First-principles data

At the GFN1-xTB (tight binding) level, ordered InP0.5As0.5 [P-4m2, #115] (under biaxial strain of -1.5% in the (001) plane) shows a volume per atom of 26.9 Å^3/atom.
When unstrained Mg3As2 (Pn-3m) is measured, the volume is 22.70 Å³/atom (diffraction). At the revTPSS level, trigonal magnesium arsenide (under biaxial strain of +2% in the (10-10) plane) shows a volume per atom of 21.8 Å^3/atom.
According to DFT-PBEsol, K2WAgBr6 [Fm-3m] (at 2 GPa) has a volume per atom of 28.0 Å^3/atom.
At the PBE+D3(BJ) level, MoSSe [P63mc] shows a volume per atom of 18.4 Å^3/atom.
In the lab, Ge (Fd-3m) shows a volume of 22.64 Å³/atom (298 K, diffraction). According to GFN1-xTB (tight binding), R8 germanium [R-3, #148] has a volume per atom of 22.4 Å^3/atom.
At the DFT-PBE level, Tm2Fe2CoPb5 [Ibam, #72] shows a volume per atom of 22.8 Å^3/atom.
At the GFN1-xTB (tight binding) level, InGa5P3As3 [Cm] (-1.5% biaxial strain in the (001) plane) shows a volume per atom of 23.0 Å^3/atom.
According to MACE-MPA-0 (machine-learned potential), HfTaN2 [P-3m1] has a volume per atom of 11.4 Å^3/atom.
In experiments on KSrCO3F (P-6m2), the volume is 16.07 Å³/atom (293 K, diffraction). At the CHGNet 0.3.0 (machine-learned potential) level, KSrCO3F [P-6m2, #187] shows a volume per atom of 16.6 Å^3/atom.
At the EAM (force field) level, W3Mo [P2/m] shows a volume per atom of 15.9 Å^3/atom.
At the PET-OMat-S (machine-learned potential) level, ordered ZrGe0.25Si1.75 [C2, #5] shows a volume per atom of 17.0 Å^3/atom.
At the DFT (LDA) level, Al7N2P3As2 [Cm, #8] (at a pressure of 6 GPa) shows a volume per atom of 16.1 Å^3/atom.
At the DFT-PBEsol level, Sn5Si2C [P3m1, #156] shows a volume per atom of 26.0 Å^3/atom.
According to PBE+D3(BJ), ordered AlSe0.75S0.25 [P3m1, #156] (under biaxial strain of +0.8% in the (0001) plane) has a volume per atom of 24.0 Å^3/atom.
According to PBE+D3, In2GaN2As [P3m1] (remark: doubtful: the cell isn't fully relaxed) has a volume per atom of 18.2 Å^3/atom.
According to DFT-PBEsol, ScGaO3 [R3c] has a volume per atom of 10.6 Å^3/atom.